Calculated properties

The (100) surface of BaSrSi4 in I-4m2 (4.5 Å film) was studied in vdW-DF-cx, where its density of states within about 0.2 eV of the Fermi level equals 0.526 states/eV per atom.
ordered Ga₀.₂Al₀.₈Sb in #44 was studied in GGA-PBEsol, where its hole mass (harmonic mean over directions) equals 0.145 m_e.
a (110)-oriented α-molybdenum disilicide surface (d_slab = 4.6 Å) was studied in GGA-PBE, where its mean distance to the nearest neighbour equals 2.523 Å, its distance between the film's outermost nuclei equals 2.224 Å and its shortest distance between two atoms equals 2.523 Å.
The (110) surface of IrCo3 in Cmc21 (8.7 Å film) was studied in GGA-PBE, where its mean distance to the nearest neighbour equals 2.467 Å, its distance between the film's outermost nuclei equals 7.492 Å and its shortest distance between two atoms equals 2.409 Å.
Within r²SCAN, a vanadium-on-Sn substitution in strontium stannate in #148 (1-in-6 replacement) is found to have a net spin moment of the cell of 1 μB and a largest spin moment on one atom of 0.987 μB.
ordered Ta₀.₅Nb₀.₅P in #8 was studied in GGA-PBE, where its formation energy equals -1.0 eV per atom.
Within LDA, ordered Hf₀.₅Ti₀.₅S₂ in #10 is found to have a calculated band gap of 0.2 eV.
GaAl₂Au₃Te₆ in #8 was studied in PET-MAD-S 1.6 (machine-learned potential), where its volume equals 31 Å³ per atom.
niobium nitride in #109 was studied in PBE0@PBE, where its calculated widest gap near the Fermi level equals 1.546 eV and its calculated gap between filled and empty levels equals 1.546 eV. When NbN (Fm-3m) is measured, the band gap is 0 eV (a metal, no gap).
Within GGA-PBE, the (0001) surface of WPb2 in P6222 (7.6 Å film) is found to have a work function of 4.2 eV.
Al₃GaPSb₃ in #8 was studied in HSE, where its calculated smallest direct gap equals 1.147 eV.
a (101̄0)-oriented Hf₂ScC₃ surface in #164 (d_slab = 8.5 Å) was studied in GGA-PBEsol, where its surface energy equals 3.9 J/m².
a (112̄0)-oriented NiAs-type chromium monotelluride surface (d_slab = 8.1 Å) was studied in HSE, where its calculated band gap equals 0.0 eV. Experimentally, bulk CrTe (B8_1 (NiAs type), P63/mmc) has a band gap of 0 eV (metallic, no gap).
a (112̄0)-oriented ordered Ba₀.₅Ca₀.₅F₂ surface in #166 (d_slab = 4.2 Å) was studied in HSE06@PBE, where its calculated band gap equals 7.7 eV.
a (100)-oriented MoW₂Si₆ surface in #12 (d_slab = 11.8 Å) was studied in GGA-PBE, where its surface energy equals 2.4 J/m².
Within GGA-PBE, a (112̄0)-oriented IrAl surface in #166 (d_slab = 4.2 Å) is found to have a work function of 4.4 eV.
Within PBE+D3(BJ), an I-on-S substitution (I_{S}) in ordered InSe₀.₇₅S₀.₂₅ in #156 (1-in-4 replacement) is found to have a lattice constant a of 4.033 Å, a lattice constant c of 16.82 Å, a mean distance from the doped site to its 3 nearest neighbours of 2.978 Å and a change in volume per atom of 2.606 %.
a (112̄0)-oriented Zn₄SSe₂Te surface in #156 (d_slab = 6.0 Å) was studied in GGA-PBEsol, where its electron affinity equals 3.5 eV.
InAl₅P₂As₃Sb in #8 was studied in GGA-PBE (remark: doubtful: it includes the strain energy of another functional's geometry), where its formation energy equals -0.4 eV per atom.
a (100)-oriented ordered Ga₀.₂Al₀.₈As surface in #44 (d_slab = 4.1 Å) was studied in RPBE, where its calculated band gap equals 2.0 eV.
Br substituting for Te (site 3 of 3) in Ti4S2Se3Te3 in P3m1 (1 in 9) was studied in PBE+D3(BJ), where its lattice constant a equals 3.479 Å, its lattice constant c equals 25.40 Å, its mean distance from the doped site to its 3 nearest neighbours equals 2.641 Å and its change in volume per atom equals -0.545 %.
Within SevenNet-0 (machine-learned potential), titanium orthosilicate in #31 is found to have a shear modulus (Hill average) of 131.2 GPa, a Young's modulus (Hill average) of 333.7 GPa and a highest zone-centre vibration of the computed cell of 870.5 cm⁻¹.
RuWO₄ in #65 (-2% biaxial strain in the (010) plane, {110} in the parent tetragonal cell) was studied in GGA-PBEsol, where its density of states within about 0.4 eV of the Fermi level equals 0.463 states/eV per atom.
Within PBE+D3(BJ), a 2D sheet of antimony selenide in #62 (layer count 1) is found to have an ionization potential of 5.2 eV. Experimentally, Sb2Se3 (orthorhombic, Pbnm setting, Pnma) has an ionisation energy of 5.13 eV ((100) face, XPS valence band edge and secondary electron cut-off).